PBEsol+DMFT gives Co4Ni in Immm, orthorhombic a largest screened d-shell local moment in the paramagnetic phase of 0.910 μB, a largest equal-time local magnetic moment of any d shell of 1.652 μB and a mass enhancement factor of 2.378. LDA+U predicts that Ca2ZnPAs in Cmc21 has a me* of 0.31 mₑ. r2SCAN gives Ag2BaF2MgTe2 in P4mm, tetragonal (remark: doubtful) a one-third of the trace of the high-frequency dielectric tensor of 7.107 and a polarization-averaged long-wavelength refractive index of 2.666. r2SCAN predicts that BC4LiN4 in P-43m, cubic has a minimum optical phonon frequency ω_min at the Γ point (imaginary modes negative) of 68.60 1/cm, a one-third of the trace of the high-frequency dielectric tensor of 2.139, a polarization-averaged long-wavelength refractive index of 1.462 and a birefringence Δn (ne − no) of 0.000. r2SCAN gives Ge13C in I-4m2 (+1% biaxial strain in the (001) plane) a cell length a of 3.944 Å, a c of 38.49 Å, a density of 5.304 g/cc, a mean nearest-neighbour distance of 2.390 Å, a d_min(C–first shell) of 2.222 Å and a largest C–ligand distance in the first coordination shell of 2.222 Å. r2SCAN gives Br2ILi in P6_3/mmc, hexagonal an average volume per atom of 32 Å^3/atom. HSE06 predicts that Cd5Mg2Se7 in R3m, rhombohedral has an average volume per atom of 28 Å^3/atom. HSE06 predicts that MgMn3STe3 in Amm2, orthorhombic (remark: not the ground state) has a total magnetic moment per atom of 1.9 μ_B/atom. LDA predicts that Al2Pt2TaV in P-4m2, tetragonal (remark: without LO-TO splitting) has a top zone-centre optical mode of 346 1/cm. HISS predicts that NaRhSe2 in R-3m, rhombohedral has an elastic Debye temperature θD of 293.0 K. LDA gives SnTi2Zn in P4/mmm, tetragonal (remark: without LO-TO splitting) a top zone-centre optical mode of 301 1/cm. MS0 gives Mg5S3SeTe in Imm2, orthorhombic (+2.25% shear strain between [100] and [010]) a strain energy per atom of 0.527 meV per atom and a tangential stress of 0.297 GPa. r2SCAN gives Mn4STe3 in R3m, rhombohedral (on the lattice of Zn4STe3) a density of states within about 0.2 eV of the Fermi energy of 0.240 states/eV per atom, a spin polarisation of the electronic states near the Fermi level of -60.46 % and a maximum local spin moment of 4.505 μB. r²SCAN+rVV10 predicts that beta-Mg2O7P2 in C2/m, monoclinic has an average volume per atom of 11 Å^3/atom. Experimentally, it has a volume of 10.69 Å³/atom (diffraction). BLYP gives Mg3O4Zn in P3m1, trigonal (+1% uniaxial strain along [0001]) a computed band-gap energy of 2.2 eV. SevenNet-0 (machine-learned potential) gives Mg2S4TeZn3 in R3m, rhombohedral (+0.75% biaxial strain in the (0001) plane) an average volume per atom of 23 Å^3/atom.